When the tantalum molybdenum niobium carbide Ta9MoNb2C6 in P3m1 (far configuration) is calculated with DFT-r2SCAN, the lattice constant a is 6.218 Å, the lattice parameter c is 14.77 Å and the closest separation of the Mo atom pair is 4.927 Å. When Ni substituting for Pt in Co-Pt compound CoPt2 in I4/mmm (on 1 of 18 sublattice sites) is calculated with DFT-r2SCAN, the lattice constant a is 2.707 Å, the lattice parameter c is 11.35 Å, the average distance from the dopant site to its 12 nearest neighbors is 2.680 Å and the change in average atomic volume is -1.189 %. When Au substituting for Zn (site 1 of 2) in cadmium zinc selenide Cd2Zn3Se5 in I-4m2 (on 1 of 9 sublattice sites) is calculated with DFT-r2SCAN, the lattice constant a is 4.161 Å, the lattice parameter c is 29.14 Å, the average distance from the dopant site to its 4 nearest neighbors is 2.578 Å and the change in average atomic volume is 0.757 %. When Cr substituting for Nb in niobium aluminum carbide Nb3Al2C in P4_132 (Cr doping level: 4.17%) is calculated with DFT-r2SCAN, the lattice constant a is 7.080 Å, the average distance from the dopant site to its 2 nearest neighbors is 2.112 Å and the change in average atomic volume is -0.618 %. When Pd2AuCu2 in C2/m is calculated with DFT-r2SCAN, the lattice constant a is 8.326 Å, the lattice constant b is 3.913 Å, the lattice parameter c is 5.825 Å, the D_calc is 12.60 g cm⁻³, the mean nearest-neighbour (NN) spacing is 2.624 Å and the conventional unit-cell parameter β is 131.8 deg. We ran DFT-r2SCAN on Zr7C3N4 in Cm and found that its lattice constant a is 5.686 Å, its lattice constant b is 3.283 Å and its lattice parameter c is 18.86 Å. We ran DFT-r2SCAN on Al substituting for Ge (site 3 of 6) in tin germanide SnGe5 in P-4m2 (on 1 of 20 sublattice sites) and found that its lattice constant a is 4.118 Å, its lattice parameter c is 17.57 Å, its average distance from the dopant site to its 4 nearest neighbors is 2.484 Å and its change in average atomic volume is 0.254 %. We ran DFT-r2SCAN on Hf substituting for Ta in tantalum vanadium oxide TaVO5 in Pnma (on 1 of 4 sublattice sites) and found that its lattice constant a is 11.99 Å, its lattice constant b is 5.584 Å, its lattice parameter c is 7.038 Å, its average distance from the dopant site to its 6 nearest neighbors is 2.051 Å and its change in average atomic volume is 1.844 %. When Br substituting for F in calcium silver fluoride CaAgF4 in I4/mcm (on 1 of 16 sublattice sites) is calculated with DFT-r2SCAN, the lattice constant a is 5.608 Å, the lattice parameter c is 11.12 Å, the average distance from the dopant site to its 3 nearest neighbors is 2.578 Å and the change in average atomic volume is 5.764 %. We ran DFT-r2SCAN on KH8N3 in C222_1 and found that its lattice constant a is 6.852 Å, its lattice constant b is 9.832 Å and its lattice parameter c is 6.592 Å. Measurements on KH8N3 (C2221) find a = 6.839, b = 9.953, c = 6.59 Å (on the paper's own axes). When the strontium lanthanum silicide SrLaSi3 in Cmcm is calculated with DFT-r2SCAN, the lattice constant a is 4.603 Å, the lattice constant b is 25.60 Å, the lattice parameter c is 4.046 Å, the D_calc is 4.329 g cm⁻³, the mean nearest-neighbour (NN) spacing is 2.713 Å and the minimum distance between any two atoms is 2.331 Å. When the copper gallium tin oxide CuGaSn3O8 in Cm is calculated with DFT-PBEsol, the lattice constant a is 9.505 Å, the lattice constant b is 6.192 Å and the lattice parameter c is 5.425 Å. We ran DFT-PBEsol on the tin telluride SnTe in P6_3/mmc and found that its lattice constant a is 4.320 Å, its lattice parameter c is 7.800 Å, its D_calc is 6.490 g cm⁻³, its mean nearest-neighbour (NN) spacing is 3.166 Å and its minimum distance between any two atoms is 3.166 Å. When SnTe (cubic, Fm-3m) is measured, the density is 6.45 g/cm³. We ran DFT-r2SCAN on Pb substituting for Al (11-fold site) in epsilon-Al8Fe5 (on 1 of 16 sublattice sites) and found that its lattice constant a is 8.890 Å, its average distance from the dopant site to its 11 nearest neighbors is 2.786 Å and its change in average atomic volume is 3.967 %. We ran DFT-r2SCAN on the niobium copper selenide NbCuSe2 in P6_3mc and found that its lattice constant a is 3.553 Å and its lattice parameter c is 13.79 Å. We ran r2SCAN+D3(BJ) on Ga substituting for W in niobium tungsten molybdenum sulfide NbW2MoS8 in Imm2 (on 1 of 4 sublattice sites) and found that its lattice constant a is 3.260 Å, its lattice constant b is 24.27 Å, its lattice parameter c is 5.648 Å, its average distance from the dopant site to its 6 nearest neighbors is 2.458 Å and its change in average atomic volume is 2.332 %. When Al substituting for Ge (site 1 of 2) in YGe2NbO8 in I-4m2 (1 in 8) is calculated with DFT-r2SCAN, the lattice constant a is 6.763 Å, the lattice parameter c is 6.254 Å, the average distance from the dopant site to its 4 nearest neighbors is 1.773 Å and the change in average atomic volume is -0.109 %. We ran DFT-r2SCAN on Zr8C3N4O in R-3m and found that its lattice constant a is 6.562 Å and its lattice parameter c is 16.02 Å. We ran DFT-r2SCAN on Ir substituting for Al in B3 AlP (on 1 of 27 sublattice sites) and found that its lattice constant a is 5.472 Å, its average distance from the dopant site to its 4 nearest neighbors is 2.300 Å and its change in average atomic volume is -0.410 %. We ran DFT-HSE06 on Mg3CrN4 in C2/m and found that its lattice constant a is 9.212 Å, its lattice constant b is 6.959 Å, its lattice parameter c is 5.745 Å, its D_calc is 3.265 g cm⁻³, its mean nearest-neighbour (NN) spacing is 1.850 Å and its conventional unit-cell parameter β is 92.02 deg. We ran DFT-r2SCAN on Sb substituting for Ge in IrGe2 in Fm-3m (1 in 16) and found that its lattice constant a is 5.953 Å, its average distance from the dopant site to its 4 nearest neighbors is 2.640 Å and its change in average atomic volume is 1.808 %. When the sodium iridium lead oxide NaIrPb2O6 in R3 is calculated with DFT-r2SCAN, the lattice constant a is 5.671 Å and the lattice parameter c is 14.64 Å. We ran DFT-r2SCAN on As substituting for Al in rhombohedral AlBiO3 (on 1 of 8 sublattice sites) and found that its lattice constant a is 5.429 Å, its lattice parameter c is 13.66 Å, its average distance from the dopant site to its 6 nearest neighbors is 2.124 Å and its change in average atomic volume is 4.803 %. When TiHf3S5Se3 in Cm is calculated with rVV10, the lattice constant a is 12.69 Å, the lattice constant b is 7.332 Å, the lattice parameter c is 5.968 Å, the D_calc is 5.865 g cm⁻³, the mean nearest-neighbour (NN) spacing is 2.540 Å and the conventional unit-cell parameter β is 90.09 deg. When a (010) film of RuIrCo3 (about 7 Å thick (on the ordered crystal's own axes)) is calculated with DFT-PBEsol, the lattice constant a is 2.574 Å, the lattice constant b is 12.69 Å, the mean nearest-neighbour (NN) spacing is 2.447 Å and the out-of-plane distance between the outermost atoms is 5.207 Å. We ran DFT-r2SCAN on the Ru-Pt-Ga compound Ru2PtGa3 in P4/mmm and found that its lattice constant a is 3.047 Å, its lattice parameter c is 8.950 Å, its D_calc is 12.12 g cm⁻³, its mean nearest-neighbour (NN) spacing is 2.585 Å and its minimum distance between any two atoms is 2.548 Å. We ran DFT-r2SCAN on TaRu3B in Pm-3m and found that its lattice constant a is 4.042 Å. When Cr substituting for Al (6-fold site) in delta-Ni2Al3 (on 1 of 18 sublattice sites) is calculated with DFT-r2SCAN, the lattice constant a is 4.015 Å, the lattice parameter c is 4.865 Å, the average distance from the dopant site to its 6 nearest neighbors is 2.463 Å and the change in average atomic volume is 0.537 %. We ran DFT-r2SCAN on Ta substituting for Sc (site 2 of 2) in yttrium scandium oxide Y3ScO6 in R-3 (on 1 of 4 sublattice sites) and found that its lattice constant a is 9.469 Å, its lattice parameter c is 10.95 Å, its average distance from the dopant site to its 6 nearest neighbors is 2.161 Å and its change in average atomic volume is 0.228 %. When KLiMnCl6 in P312 is calculated with DFT-r2SCAN, the lattice constant a is 6.300 Å and the lattice parameter c is 6.863 Å. We ran DFT-r2SCAN on Pb substituting for Ge in zirconium ruthenium germanide Zr4Ru7Ge6 in Im-3m (on 1 of 12 sublattice sites) and found that its lattice constant a is 8.186 Å, its average distance from the dopant site to its 5 nearest neighbors is 2.730 Å and its change in average atomic volume is 1.802 %. When Pb substituting for In in barium indium oxide Ba2In2O5 in C2/c (on 1 of 8 sublattice sites) is calculated with DFT-r2SCAN, the lattice constant a is 10.46 Å, the lattice constant b is 6.004 Å, the lattice parameter c is 10.46 Å, the average distance from the dopant site to its 5 nearest neighbors is 2.232 Å and the change in average atomic volume is 1.313 %.